At the AFQMC, under hydrostatic pressure level, titanite-type CaSi2O5 (space group #15) (geometry optimized with r2SCAN) (remark: in a supercell of 16 atoms, carried to the infinite crystal by the RPA) shows a bulk modulus of 175 GPa. Experimentally, it has a bulk modulus of 178.2 GPa (titanite structure, A2/a, isothermal, high-pressure phase, K' fixed at 4, high-pressure X-ray diffraction).

According to LAK, C15 Al2La has a bulk modulus of 72 GPa. When it is measured, the bulk modulus is 69 GPa.

At the RPA level, Na2Mg(CO3)2 (space group R-3) (on the r2SCAN structure) (remark: Reuss's bound; on PBEsol's orbitals, and not r²SCAN's; only a stand-in for this quantity) shows a bulk modulus of 71 GPa. In experiments on it, the bulk modulus is 68.6 GPa (single crystal, synchrotron single-crystal XRD in a diamond-anvil cell).

According to PBEsol, Reuss's bound at 300 K, on the crystal relaxed again in that, ilmenite TiFeO3 has a bulk modulus of 184 GPa. Experimentally, it has a bulk modulus of 177 GPa (ilmenite, isothermal, K' fixed at 4, high-pressure X-ray diffraction).

According to AM05, Cs2AgBiCl6 double perovskite (space group Fm-3m) has a bulk modulus of 25 GPa.

At the vdW-DF-cx level, half-Heusler SnNiTi (space group #216) shows a bulk modulus of 137 GPa. As measured, it has a bulk modulus of 124.9 GPa.

According to HSEsol, zinc blende GaP (space group #216) has a bulk modulus of 93 GPa. In the lab, it shows a bulk modulus of 88.8 GPa.

According to BEEF-vdW, MgCa2Si2O7 (space group #113) has a bulk modulus of 85 GPa. Measurements on it find a bulk modulus of 93.5 GPa (powder, synchrotron X-ray diffraction).

According to r²SCAN, Cr (space group #229) has a bulk modulus of 106 GPa. In experiments on it, the bulk modulus is 160 GPa (bcc).

At the RPBE level, zinc blende BP (space group #216) shows a bulk modulus of 155 GPa. Measurements on it find a bulk modulus of 169 GPa.

At the HSEsol level, rock salt HfN shows a bulk modulus of 303 GPa. When it is measured, the bulk modulus is 306 GPa (rock salt).

At the SCAN level, rock salt BaSe shows a bulk modulus of 40 GPa. As measured, BaSe (Fm-3m) has a bulk modulus of 39.6 GPa (298 K, isothermal).

At the HSEsol level, chalcopyrite CdSiP2 shows a bulk modulus of 89 GPa. Measurements on it find a bulk modulus of 97 GPa (chalcopyrite).

At the RPBE level, Al2Y (space group #227) shows a bulk modulus of 76 GPa. In experiments on it, the bulk modulus is 80 GPa.

According to r2SCAN0, Reuss's bound, as under hydrostatic pressure, K2MgC2O6 (space group #166) has a bulk modulus of 57 GPa. In experiments on K2MgC2O6 (R-3m), the bulk modulus is 57 GPa (single crystal, synchrotron single-crystal XRD in a diamond-anvil cell).

According to rVV10, A15 V3Si has a bulk modulus of 197 GPa. Experiment gives it a bulk modulus of 176.37 GPa (298 K, adiabatic).